DFT results

Within GW (G0W0 from LDA), sphalerite (ZnS) (+4.5% shear strain between [110] and [001]) is found to have a theoretical bandgap of 3.2 eV. Experimentally, unstrained ZnS (cubic, F-43m) has a band gap of 3.67 eV (298 K).

Cu2InScO4 (space group P2/m) was studied in r²SCAN, where its theoretical bandgap equals 1.7 eV.

Mo2S3Se (space group P-6m2) (P-6m2 order with 15% unlike pairs) was studied in GFN1-xTB (tight binding) (remark: doubtful: it relaxed to a cell whose proportions differ from the given one's by over 8%), where its theoretical bandgap equals 0.7 eV. When Mo2S3Se (alloy, P63/mmc) is measured, the optical gap is 1.79 eV (1 layer, photoluminescence).

Within r²SCAN, LaNiGa2 (space group Cmmm) (at 3 GPa) is found to have a theoretical bandgap of 0.0 eV.

Within HSE06@PBE, HfSiC2 (space group R3m) (+2.25% biaxial strain in the (0001) plane) is found to have a theoretical bandgap of 2.1 eV.

Zn2MgTe3 (space group P3m1) was studied in PBEsol+D3(BJ), where its theoretical bandgap equals 1.3 eV.

Within GGA-PBEsol, TiZrHf2O8 (space group C222) (+3.6% biaxial strain in the (001) plane, other dimensions held) is found to have a theoretical bandgap of 2.9 eV.

In6P4SbAs (space group C2) (+5.4% shear strain between [100] and [010]) was studied in GGA-PBE, where its theoretical bandgap equals 0.0 eV.

TiSrO3 (space group P4mm) (+0.8% biaxial strain in the (001) plane) was studied in GW (G0W0 from LDA), where its theoretical bandgap equals 3.4 eV. Experimentally, unstrained TiSrO3 (perovskite) has a band gap of 3.2 eV (approximate value).

Within LAK, SnPb4SeTe4 (space group Imm2) (+2.4% uniaxial strain along [001], other dimensions held) is found to have a theoretical bandgap of 0.9 eV.

Within PBE0, SnSiO4 (space group F-43m) (on the lattice of TiSiO4) is found to have a theoretical bandgap of 6.4 eV.

Zn2SSe (space group P3m1) was studied in PBEsol0, where its theoretical bandgap equals 3.3 eV.

Within HSE03, SnFeCu2S4 (space group Fmm2) is found to have a theoretical bandgap of 1.0 eV. Experiment gives SnFeCu2S4 (I-42m) a band gap of 1.5 eV.

Within PW91, SnK4Te4 (space group P-43m) is found to have a theoretical bandgap of 0.8 eV.

Within GGA-PBE, ZrTiH2 (space group Pmmm) (-1% biaxial strain in the (010) plane) is found to have a theoretical bandgap of 0.0 eV.

ScInZn3O6 (space group R3m) was studied in TPSS, where its theoretical bandgap equals 1.2 eV.